| compound | space group | method | volume [A^3/atom] | experimental value |
|---|---|---|---|---|
| Hf7Ge3O20 | C2/c | r2SCAN meta-GGA | 10.7 | - |
| MgRuSn4 | I4/mcm | r²SCAN+rVV10 | 21.4 | volume = 21.21 Å³/atom (diffraction) |